DFT results

chalcopyrite ZnSnP<sub>2</sub> (I-42d)
functional: GGA-PBEsol
V/N: 22.3 Å3/atom

InGa<sub>2</sub>P<sub>2</sub>As (I-4m2), (001) in-plane biaxial strain of +2.4%
functional: PET-OMat-S (machine-learned potential)
V/N: 24.2 Å3/atom

Ge<sub>5</sub>Si (I-4m2)
functional: GFN1-xTB (tight binding)
V/N: 23.9 Å3/atom

SrH<sub>4</sub>O<sub>2</sub>BrCl (Cm)
functional: vdW-DF-C09
V/N: 16.6 Å3/atom

ordered NbOI<sub>0.5</sub>Br<sub>1.5</sub> (P1)
functional: optB88-vdW
V/N: 24.1 Å3/atom

V<sub>2</sub>Ir<sub>3</sub> (Immm), 12 GPa
functional: PET-OMAD-S (machine-learned potential)
V/N: 13.1 Å3/atom

CoAu<sub>5</sub> (Cmmm)
functional: HISS
remark: not the ground state
V/N: 16.9 Å3/atom

ordered Ga<sub>0.25</sub>Al<sub>0.5</sub>In<sub>0.25</sub>As<sub>0.5</sub>P<sub>0.25</sub>Sb<sub>0.25</sub> (Pm)
functional: M06-SX
V/N: 24.8 Å3/atom

WNi (Cmcm)
functional: PET-OMat-S (machine-learned potential)
V/N: 13.4 Å3/atom

Cs<sub>2</sub>MoOF<sub>5</sub> (I4mm)
functional: GGA-PBEsol
remark: doubtful: two programs disagree under PBEsol
V/N: 20.8 Å3/atom

r-BN (R3m), -2% uniaxial strain along [11-20]
functional: GFN1-xTB (tight binding)
V/N: 9.1 Å3/atom
experimental value: unstrained BN (F-43m): volume 5.91 Å³/atom (diffraction)

Sc2InAuO6 (P-1)
functional: GGA-PBEsol
V/N: 11.6 Å3/atom